Computed values

S$_{2}$Si [Pna2$_{1}$], +1.5% equibiaxial strain in (001) by HSE06 (remark: without LO-TO splitting) → highest-frequency Γ mode without LO–TO splitting 579 cm^-1; vs experiment: unstrained S2Si (bulk chain structure of edge-sharing tetrahedra, Ibam): highest zone-centre phonon 630 cm⁻¹ (Raman)
CaMnO$_{6}$Si$_{2}$ [R-3], -2% uniaxial strain parallel to [11-20] by SevenNet-l3i5 (machine-learned potential) (remark: without LO-TO splitting) → highest-frequency Γ mode without LO–TO splitting 1065 cm^-1